LDA run on alpha-MoCl3, two-dimensional crystal, 1L finished: net magnetization = 0.25 Bohr magnetons per atom
GGA-PBE run on Mn3Si in Fm-3m, neutral Mn vacancy (next to 8 Mn), 32-atom cell, Mn-rich (remark: doubtful: the cells may be in different spin or electronic states, so their differences needn't come from the stated change) finished: formation energy = 2.37 eV
GGA-PBE run on ordered AlP0.6As0.4 (11-20) in R3m, #160, 5.9 Å thick film finished: EA = 5.19 eV
rigid-ion Morse (force field) run on SiGeO4 in P63 (remark: doubtful) finished: volume per atom = 18.9 Å³/atom
r²SCAN run on ordered Cd0.5Zn0.5S0.5Se0.5 in R3m, #160, point defect Al_Zn (next to 4 S), 1 in every 8 substituted finished: substitution energy = 0.64 eV
RPBE run on ordered GeTe0.5S0.5 in P4/mmm, #123 finished: formation energy referenced to the Fm-3m phases of GeS and GeTe = 95.67 meV atom⁻¹
PBE+D3(BJ) run on BiSbTe3 in P2/m, #10 finished: E_f = -0.17 eV atom⁻¹
GGA-PBE run on ordered CGe0.5Si2.5 (010) in Cm, #8, 10.6 Å thick film finished: mean density of states in a window of roughly ±0.2 eV centred on EF = 0.206 states/eV per atom
GGA-PBEsol run on AlLiO2 in P3m1, #156, point defect Co_Al, 1 in every 9 substituted finished: lattice parameter a = 3.048 Å, c-axis length = 5.007 Å, average distance from the impurity site to the 4 nearest atoms = 1.934 Å, per-atom volume change ΔV/V0 = 1.207 %
PBE+D4 run on Bi2Te3-type In2Te3, two-dimensional crystal, 1L finished: E_f = -0.18 eV atom⁻¹
optB86b-vdW run on WSSe in R3m finished: computed minimum vertical band gap = 1.817 eV [experiment: WSSe (alloy, P63/mmc): optical gap = 1.77 eV (1 layer, micro-photoluminescence peak)]
GGA-PBE run on AuCoSi2 in Pmn21, #31 finished: volume per atom = 14.3 Å³/atom
RPBE run on GeSiCSn in P3m1, #156, point defect Si_i^0, supercell of 36 atoms finished: mean density of states in a window of roughly ±0.4 eV centred on EF = 0.142 states/eV per atom
GGA-PBE run on AlInO3 in R3c, #161 finished: lattice parameter a = 5.199 Å, c-axis length = 13.52 Å, crystallographic density Dx = 5.977 g cm⁻³, mean NN distance = 1.951 Å, minimum atomic pair distance r_min = 1.906 Å
PBEsol+D3 run on orthorhombic Sb2Se3 in Pnma, sheet, 2 layers finished: VBM depth below vacuum = 4.90 eV [experiment: Sb2Se3 (orthorhombic, Pbnm setting, Pnma): ionisation energy = 5.13 eV ((100) face, XPS valence band edge and secondary electron cut-off)]
r2SCAN+rVV10 run on Al6CuNi5 (010) in Cmmm, #65, 6.1 Å thick film finished: mean density of states in a window of roughly ±0.2 eV centred on EF = 0.451 states/eV per atom